Compound & Space group & System & Method & Volume [Å³/atom] & measured \\
\hline
Ni$_{3}$Cu$_{2}$Ge & Cmmm, #65 & - & HSE & 11 & - \\
Ba$_{2}$HfS$_{2}$Se$_{2}$ & I4/mmm, #139 & +2.4% biaxial strain in the (001) plane & PET-OMat-S (machine-learned potential) & 30 & - \\
NiCuAg$_{3}$ & Cm, #8 & - & EAM (force field) & 15 & - \\
LuAg2GaS4 & I-4 & - & r2SCAN+D3(BJ)-ATM & 23 & - \\
CaPb$_{2}$Br$_{5}$Cl & Cm, #8 & - & r²SCAN & 34 & - \\
B1 indium arsenide & - & +1% biaxial strain in the (001) plane & GFN1-xTB (tight binding) & 20 & unstrained InAs (F-43m): volume = 27.79 Å³/atom (diffraction) \\
Na2Mg2Si2O7 & P-31m & - & GGA-PBEsol & 11 & - \\
RbTaF3 & Pm-3m & -2.25% biaxial strain in the (001) plane & r2SCAN+SOC & 16 & - \\
ordered Mg$_{0.5}$Zn$_{0.5}$O & P4/mmm, #123 & +1.5% uniaxial strain along [110] & rigid-ion Morse (force field) & 9 & - \\
LaZrGe & P4/nmm, #129 & - & PET-OMat-S (machine-learned potential) & 26 & - \\
CaB$_{2}$C$_{2}$ & Pnnm, #58 & - & GGA-PBEsol & 11 & - \\
ordered In$_{0.5}$Al$_{0.5}$P$_{0.75}$As$_{0.25}$ & Fmm2, #42 & - & PET-OMat-S (machine-learned potential) & 24 & - \\